First-principles data

crystal & symmetry & system & method & workfunction [eV] & observed \\
\hline
fcc platinum (110) surface & - & 6.9 Å thick & DFT-r2SCAN & 5.00 & work function = 5.4 eV ((110) face) \\
Rh (metallic rhodium) & Fm-3m, #225 & (111) surface, 6.6 Å thick & DFT-PBE & 5.06 & work function = 5.46 eV (single crystal, (111) face, recommended value from a review of measurements) \\